| crystal | symmetry | system | measured | method | remark | result |
|---|---|---|---|---|---|---|
| B2 CoGa | Pm-3m, no. 221 | -0.8% uniaxial strain parallel to [111] | - | r2SCAN | - | N(E) within ~0.2 eV of EF 0.514 states/eV per atom; mean Fermi speed 2.632 10⁵ m/s; E_strain 0.170 meV atom⁻¹; uniaxial stress σ (positive in tension) -2.586 GPa |
| CuInW2O8 | P2, no. 3 | - | CuInW2O8 (C2/c): volume = 11.68 Å³/atom (diffraction) | PBE | - | atomic volume 12 Å³/atom |
| AgBiS2 | R-3m, no. 166 | +2.4% uniaxial strain parallel to [11-20] | - | PBEsol | without LO-TO splitting | ω_max(Γ) 249 cm^-1 |
| ordered Hf0.75Ti0.25O2 | P-4m2, no. 115 | cell parameters taken from Hf3ZrO8 | - | PBEsol | - | softest optical mode frequency at q = 0 (negative if unstable) -177.1 cm^-1; one-third of the trace of the high-frequency dielectric tensor 5.981; orientationally averaged refractive index in the long-wavelength limit 2.446; double refraction (ne − no) -0.253 |
| CsBe2BO3F2 | R32 | - | - | PBEsol | - | electron effective mass 0.50 mₑ |
| CoNiSi2 | Pmn21 | -2% biaxial strain in the (100) plane | - | GFN1-xTB (tight binding) | - | E_strain 5.567 meV atom⁻¹; mean in-plane stress σ∥ (positive = tensile) -2.977 GPa |
| Zn4SiGe3N8 | P1, no. 1 | uniaxial strain ∥ [010]: +2.4%, transverse dimensions constant | - | r²SCAN+D3(BJ) | - | electron effective mass 0.23 mₑ |
| ordered Ta0.25Nb0.75N | Pmm2, no. 25 | - | - | PBEsol | - | calculated electronic band gap 0.4 eV |
| Zn5HgSe2Te4 | P3m1 | on the lattice of Cd5HgSe2Te4 | - | PBE | - | calculated electronic band gap 0.0 eV |
| NaRb3H4 | Pmmm | Pmm2 order | - | PET-MAD-S 1.6 (machine-learned potential) | - | atomic volume 24 Å³/atom |
| ZrPb3S8 | - | sheet | - | r²SCAN+rVV10 | - | electron affinity χ 6.7 eV |
| NiCu3 | R-3m, no. 166 | - | - | PBE | doubtful | mean Fermi speed 5.497 10⁵ m/s |
| cubic MoF6 | Im-3m | - | MoF6 (Pnma): volume = 14.21 Å³/atom (diffraction) | LDA | - | atomic volume 17 Å³/atom |
| GeSi15 | Amm2 | - | - | rSCAN | - | calculated Eg^dir 0.886 eV |
| Cs2YAsSe | P-6m2 | +2.4% uniaxial strain along [11-20], other dimensions held | - | PBE | - | E_strain 2.701 meV atom⁻¹; uniaxial stress σ (positive in tension) 0.751 GPa |
| TiWIr3Ni3 | Pmm2, no. 25 | - | - | PBEsol | - | calculated electronic band gap 0.0 eV |